DFT results

1. Sn3GeSi2N8 (Pm), -1% uniaxial strain along [001]: DFT (PBE) volume 14 Å³/atom
2. As3Ga3N4Sb2 (P3m1), at 2 GPa: rVV10 volume 17 Å³/atom
3. HfZrO4 (Pmmn): PW91 volume 11 Å³/atom
4. HfVO4 (P4/mmm), pressure: 12 GPa: CHGNet 0.3.0 (machine-learned potential) volume 10 Å³/atom
5. SrV2Sb2O7 (R32): PBE+U volume 18 Å³/atom
6. AuAgO (F-43m): SevenNet-0 (machine-learned potential) volume 16 Å³/atom
7. NbVN2 (Pmmn): DFT (PBE) volume 10 Å³/atom
8. InGaSe2Te (R3m): DFT-LDA volume 24 Å³/atom
9. PrCo6Cu3Cd2 (P63/mmc): DFT (PBE) volume 15 Å³/atom
10. Sr2ZrSnO6 (P4/mmm): WC volume 14 Å³/atom
11. Ba2BiNbO6 (P4/mmm): DFT (PBEsol) volume 16 Å³/atom
12. GaBAs2 (R3m): MACE-MPA-0 (machine-learned potential) volume 19 Å³/atom
13. Se3Cl2 (P21/c), +1.2% [100] uniaxial strain: r²SCAN+D3(BJ) volume 26 Å³/atom
14. chalcopyrite MgSiP2, +1.5% biaxial strain parallel to (001): PET-OMAD-S (machine-learned potential) volume 21 Å³/atom [expt.: unstrained MgSiP2 (I-42d): volume 20.65 Å³/atom (diffraction)]
15. CdSiAs2 (P3m1): DFT-LDA volume 24 Å³/atom
16. LuGaO3 (P63/mmc): LAK volume 12 Å³/atom